DFT results

We ran LDA on Sr2CoWO6 (I4/m) and found that its largest spin moment on one atom is 0.916 μB. Measurements on Sr2CoWO6 (P21/c) find an ordered moment of 2.35 μB (powder, for Co, 4 K, neutron diffraction).

When NiMnCl4 (Cmmm, No. 65) is calculated with revPBE, the largest spin moment on one atom is 4.200 μB.

When FeNa2F5 (C2/c, No. 15) is calculated with r2SCAN, the largest spin moment on one atom is 4.280 μB.

When vanadium monoxide (VO) (R-3m, No. 166) (+1% [0001] uniaxial strain) is calculated with PBE, the largest spin moment on one atom is 1.905 μB, the energy relative to the unstrained cell is 0.471 meV/atom and the uniaxial stress, positive in tension is 1.858 GPa.

When brownmillerite-type GaMnSr2O5 is calculated with r2SCAN, the largest spin moment on one atom is 3.750 μB. In the lab, GaMnSr2O5 (Ima2) shows an ordered moment of 3.16 μB (for Mn, neutron powder diffraction).

We ran HSE06 on MnKCsH6 (F-43m, No. 216) and found that its largest spin moment on one atom is 2.403 μB.

When SrTlMn2F7 (Imma) is calculated with r2SCAN, the largest spin moment on one atom is 4.620 μB.

We ran r2SCAN on MoCo6Ca4O16 (Fmm2, No. 42) and found that its largest spin moment on one atom is 2.750 μB.

We ran r2SCAN on triclinic nickel metavanadate (+2% [001] uniaxial strain) and found that its largest spin moment on one atom is 1.541 μB.

We ran HSE03 on a two-dimensional (2D) nanosheet of NbCrSe4 and found that its largest spin moment on one atom is 3.073 μB.

We ran PBE+U on Rb2MnFe3F10 (P-1) and found that its largest spin moment on one atom is 4.670 μB.

We ran PBEsol on GdAs2AlO6 (R3, No. 146) (at 7.5 gigapascals) and found that its largest spin moment on one atom is 6.768 μB.